First-principles data

Crystal; Space group; Theory; Formation enthalpy [eV atom⁻¹]; measured
MgSiO3 post-perovskite; -; r2SCAN; -2.82; MgSiO3 (enstatite (orthorhombic), Pbca): formation enthalpy = -1545.6 kJ/mol, or -3.2037 eV/atom (298.15 K)
Sr2Ti6O11N2; C2/m, No. 12; r2SCANh; -3.11; -
CaGaGe; P6_3/mmc, No. 194; r2SCAN; -0.62; -
AlB2-type MgB2; P6/mmm, No. 191; PBEsol; -0.13; formation enthalpy = -13.3 kcal/mol (298 K)
HfCrB4; Cmmm, No. 65; PBEsol; -0.73; -
YNbO2(SeO3)2; P2_1/c, No. 14; HSE06; -1.97; -
TlPrTe2; R-3m, No. 166; r2SCAN; -1.28; -
NiCu7; Fm-3m, No. 225; r2SCAN; 0.01; -
AlAsO3; R-3; r2SCAN+D4; -2.33; -
TiS2; R-3m, No. 166; optB86b-vdW; -1.37; TiS2 (hexagonal, P-3m1): formation enthalpy = -407.1 kJ/mol, or -1.406 eV/atom (298 K)
BiInTe2; R-3m, No. 166; HSE06; -0.28; -
DyAuTl2; I4/mmm, No. 139; r2SCAN; -0.47; -
BaSrAuN; Cmcm, No. 63; r2SCAN; -0.75; -
hexagonal Bi2Ge2Te5; P-3m1; vdW-DF-cx; -0.16; formation enthalpy = -210 kJ/mol (powder, 298 K, EMF of concentration cells)
TiV5C6; C2/m, No. 12; r2SCAN; -0.61; -
CaRu2As2; I4/mmm, No. 139; r2SCAN+rVV10; -0.73; -